Simulation summary

| Compound | Space group | Method | V/N [Å³/atom] | experiment |
|---|---|---|---|---|
| Hf2Au | I4/mmm, No. 139 | PBE0 | 20.5 | volume 20.19 Å³/atom (diffraction) |